ScPdP (Pnma), (001) surface, 14.9 Å film / DFT-LDA / calculated VBM–CBM gap 0.0 eV
Ge₂SnF₈ (C2/m, #12) / hybrid DFT (HSE06) / calculated VBM–CBM gap 4.5 eV
CoPd₂(001) (I4/mmm, #139), 11.1 Å slab / SOGGA / calculated VBM–CBM gap 0.0 eV
InCu₃Au₄Sn₄ (C2/m, #12) / HISS / calculated VBM–CBM gap 0.0 eV
ordered Mg₀.₅Cd₀.₅S (Pmc2₁, #26) / hybrid DFT (HSE06) / calculated VBM–CBM gap 3.2 eV
La₄PdSeSO (P1̄, #2) / mBEEF / calculated VBM–CBM gap 0.0 eV
LaRuCo₂(112̄0) (R3m, #160), 4.1 Å slab / r2SCAN+rVV10 / calculated VBM–CBM gap 0.0 eV
ordered Zr₁.₅Ti₀.₅CoGe (Pm, #6) / DFT (PBEsol) / calculated VBM–CBM gap 0.0 eV
Al₂BN₃ (Amm2, #38) / evGW0@r2SCAN / calculated VBM–CBM gap 4.5 eV
VZnGa₂ (I4̄m2, #119) / hybrid DFT (HSE06) / calculated VBM–CBM gap 0.0 eV
VPd(100) (Pnma, #62), 4.6 Å slab / DFT (PBEsol) / calculated VBM–CBM gap 0.0 eV
Zr3Rh2PdAl3 (P-62m), (10-10) surface, 6.2 Å film / rev-vdW-DF2 / calculated VBM–CBM gap 0.0 eV
WP2 (Cmc21) / HISS / calculated VBM–CBM gap 0.0 eV [experimental value: band gap = 0 eV (a metal, no gap)]
Mg2MnNi3 (P63/mmc), (10-10) surface, 4.2 Å film / DFT (PBEsol) / calculated VBM–CBM gap 0.0 eV
Cs₂MgSnS₄ (I4̄2m, #121) / PBE0-1/3 / calculated VBM–CBM gap 4.9 eV
Pt₂AgB (P2₁/m, #11) / r2SCAN+SOC / calculated VBM–CBM gap 0.0 eV